Computed values

As measured, unstrained CuS2Sc (P3m1) has a band gap of 2.05 eV (powder, diffuse reflection spectroscopy). CuS2Sc [P3m1, no. 156] (uniaxial strain ∥ [0001]: +0.8%) was studied in B3LYP, where its calculated band gap E_g equals 2.07 eV.

Within r²SCAN, B2Lu [P6/mmm, no. 191] (in the MgB2 lattice) is found to have a calculated band gap E_g of 0.00 eV.

Within GW (G0W0@PBE), K2S [Fm-3m] (at 6 GPa) is found to have a calculated band gap E_g of 4.68 eV.

When K3Sb (Fm-3m) is measured, the band gap is 1.4 eV (cubic, p-type photocathode). cubic K3Sb was studied in GGA-PBE, where its calculated band gap E_g equals 0.88 eV.

As measured, unstrained CaS (Fm-3m) has a band gap of 4.4 eV (indirect). Within GGA-PBEsol, NaCl-type CaS ((001) plane strained biaxially by +0.8%) is found to have a calculated band gap E_g of 2.18 eV.

As measured, ILi (P63mc) has an optical gap of 6.12 eV (film, exciton spectrum). wurtzite ILi (+4.5% [11-20]/[0001] shear strain) was studied in BLYP, where its calculated band gap E_g equals 4.29 eV.

AlAs2Ga2N [I-4m2, no. 119] ((001) plane strained biaxially by +1%) was studied in PBE+D4 (remark: doubtful: so small a gap may close between the k-points), where its calculated band gap E_g equals 0.04 eV.

In experiments on Al0.5In0.5N (alloy, wurtzite, P63mc), the optical gap is 2.56 eV (film, sputtered on sapphire, degenerate n-type 10^20-10^21 cm-3, Burstein-Moss shifted). Within HSE06@PBE, AlInN2 [P3m1, no. 156] is found to have a calculated band gap E_g of 2.04 eV.

MgHgS2 [P-4m2] was studied in GW (G0W0@PBE), where its calculated band gap E_g equals 1.96 eV.

In the lab, unstrained AsGa (F-43m) shows a band gap of 1.42 eV (300 K, bulk). Within PBE0@PBE, zinc-blende AsGa [F-43m, no. 216] (uniaxial strain ∥ [110]: -1%) is found to have a calculated band gap E_g of 1.91 eV.

Within GGA-PBEsol, SiTaZr [Ima2, no. 46] is found to have a calculated band gap E_g of 0.00 eV.

Within HSE06@PBE, Mg2N2Sr [P-3m1, no. 164] (+1.6% uniaxial deformation along [11-20], cell otherwise fixed) is found to have a calculated band gap E_g of 2.86 eV.

RbN3 [P4/mmm] (at 8 GPa) was studied in PBE0, where its calculated band gap E_g equals 5.78 eV.

Experimentally, unstrained AsB (cubic (zinc blende), F-43m) has a band gap of 1.82 eV (single crystal, 300 K, UV-visible absorption). Within GW (G0W0@PBE), cubic AsB ((001) plane strained biaxially by -3%) is found to have a calculated band gap E_g of 1.36 eV.

Measurements on CSi (3C, F-43m) at ambient pressure find a band gap of 2.3 eV (indirect). beta-CSi (at 5 gigapascals) was studied in GGA-PBEsol, where its calculated band gap E_g equals 1.22 eV.

Within GGA-PBE, TaV3 [Fm-3m, no. 225] is found to have a calculated band gap E_g of 0.00 eV.

Experiment gives SeZn (zincblende, F-43m) at ambient pressure a band gap of 2.7 eV (298 K). cubic SeZn (at 0.5 gigapascals) was studied in GW (G0W0@PBE), where its calculated band gap E_g equals 2.42 eV.

In experiments on unstrained CdTe (F-43m), the band gap is 1.49 eV (300 K). Within r²SCAN, sphalerite-type CdTe (ε_biax = +2.4% in the (001) plane, all other strains zero) is found to have a calculated band gap E_g of 0.97 eV.

In the lab, FeNbSb (F-43m) at ambient pressure shows a band gap of 0.41 eV (room-temperature FTIR reflectance). Within GLLB-SC, FeNbSb [F-43m, no. 216] (at 12 gigapascals) is found to have a calculated band gap E_g of 1.28 eV.

When CaO (Fm-3m) at ambient pressure is measured, the band gap is 6.9 eV (direct, from optical data). Within GW (G0W0@PBE), rock-salt CaO [Fm-3m] (at 15 GPa) is found to have a calculated band gap E_g of 5.86 eV.

In experiments on unstrained OsB2 (orthorhombic, Pmmn), the band gap is 0 eV (metallic, no gap). Within GGA-PBE, orthorhombic OsB2 [Pmmn] (+1.2% biaxial strain in the (010) plane) is found to have a calculated band gap E_g of 0.00 eV.

Experimentally, S2Sn (berndtite, P-3m1) has a band gap of 2.1 eV. S2Sn [I-42d, no. 122] was studied in PBEsol+D3(BJ), where its calculated band gap E_g equals 1.72 eV.

Experiment gives unstrained GeTe (distorted rock salt, R3m) a band gap of 0.6 eV. Within r²SCAN, alpha-GeTe [R3m] (-3% uniaxial strain along [1-100]) is found to have a calculated band gap E_g of 0.25 eV.

MoRuN [P4/nmm] was studied in TPSS, where its calculated band gap E_g equals 0.00 eV.

MgBe2N2 [P-3m1] was studied in GW (G0W0@PBE), where its calculated band gap E_g equals 5.63 eV.

Within GW (G0W0@PBE), LaO3Y [P3m1, no. 156] (at 1.5 gigapascals) is found to have a calculated band gap E_g of 5.91 eV.

CSc2 [P-3m1, no. 164] was studied in r²SCAN, where its calculated band gap E_g equals 0.00 eV.

Within HSE, C2HfSi [P3m1, no. 156] is found to have a calculated band gap E_g of 1.94 eV.

Within GW (G0W0@PBE), KAuF6 [R-3m] is found to have a calculated band gap E_g of 5.84 eV.

AlGaN2 [P4/mmm, no. 123] ((001) plane strained biaxially by -1.2%) was studied in HSE06@PBE, where its calculated band gap E_g equals 2.42 eV.

Measurements on unstrained BP (F-43m) find a band gap of 2.0 eV (300 K). Within GW (G0W0@PBE), zinc-blende BP [F-43m, no. 216] ((001) plane strained biaxially by +1.2%) is found to have a calculated band gap E_g of 1.69 eV.

Within r²SCAN, C2Ru [Pmmn, no. 59] (in the RuB2 lattice) is found to have a calculated band gap E_g of 0.00 eV.